NbRuN2 in P-3m1 by DFT-r2SCAN => volume 10.6 Å³/atom
Al in Fm-3m by DFT (LDA) => volume 15.8 Å³/atom; vs observed: volume = 16.41 Å³/atom (diffraction)
magnesium germanium nitride in P3m1, +0.75% equibiaxial strain in (0001) by AM05 => volume 12.4 Å³/atom
fcc palladium by DFT-PBEsol => volume 14.5 Å³/atom; vs observed: volume = 14.75 Å³/atom (diffraction)
C54 titanium disilicide in Fddd by PET-OMAD-S (machine-learned potential) => volume 13.8 Å³/atom; vs observed: volume = 14.14 Å³/atom (diffraction)
rock-salt LaS in Fm-3m, at 2 GPa by DFT-PBE => volume 25.1 Å³/atom; vs observed: LaS (Fm-3m) at ambient pressure: volume = 25.08 Å³/atom (diffraction)
HfTiCN in P4/mmm by DFT-PBEsol => volume 10.8 Å³/atom
Mo3Ta in Pm-3m by DFT-PBEsol => volume 16.2 Å³/atom
rock-salt lead selenide in Fm-3m, under 2 GPa by DFT-r2SCAN => volume 28.5 Å³/atom; vs observed: PbSe (Fm-3m) at ambient pressure: volume = 28.67 Å³/atom (298 K, diffraction)
hexagonal InGaO3 in P63/mmc, -0.8% uniaxial strain along [0001] by DFT-PBEsol => volume 11.5 Å³/atom; vs observed: unstrained InGaO3 (P63/mmc): volume = 11.42 Å³/atom (diffraction)
ordered K0.5Na0.5F in P4/mmm by PET-MAD-S 1.6 (machine-learned potential) => volume 16.2 Å³/atom
A15 V3Si in Pm-3n by DFT (LDA) => volume 12.3 Å³/atom; vs observed: volume = 13.03 Å³/atom (diffraction)